* ordered Hg0.25Zn0.75S0.5Se0.5 (space group Cm, #8): LDA (remark: doubtful: it includes the strain energy of another functional's geometry) energy of formation -0.60 eV per atom
* HfZrSnGeO8 (space group Pm): PBE energy of formation -2.44 eV per atom
* ordered PtGe0.5Si0.5 (space group Pmc2_1, #26): PET-MAD-S 1.6 (machine-learned potential) energy of formation -0.57 eV per atom
* rock-salt PbTe: MACE-MPA-0 (machine-learned potential) energy of formation -0.43 eV per atom [expt.: formation enthalpy -70.7 kJ/mol (298 K)]
* AuAgSn2 (space group P-3m1, #164): PBE (remark: doubtful: it includes the strain energy of another functional's geometry) energy of formation -0.03 eV per atom
* TiPdGe (space group P-62m, #189): LDA (remark: doubtful: it includes the strain energy of another functional's geometry) energy of formation -0.76 eV per atom
* monoclinic Ni3Se4: MACE-MPA-0 (machine-learned potential) energy of formation -0.28 eV per atom
* ordered Cd0.5Zn0.5Se (space group Cm, #8): PBEsol energy of formation -0.60 eV per atom
* RuCuAl2 (space group P4/mmm, #123): PET-OMat-S (machine-learned potential) energy of formation -0.52 eV per atom
* MoW2O9 (space group P-3m1, #164): PBEsol energy of formation -2.08 eV per atom
* MnP-type PtGe: PBE energy of formation -0.44 eV per atom [expt.: formation enthalpy -91 kJ/mol (by direct synthesis calorimetry)]
* HfSnS4 (space group Pc, #7): AM05 (remark: doubtful: it includes the strain energy of another functional's geometry) energy of formation -0.84 eV per atom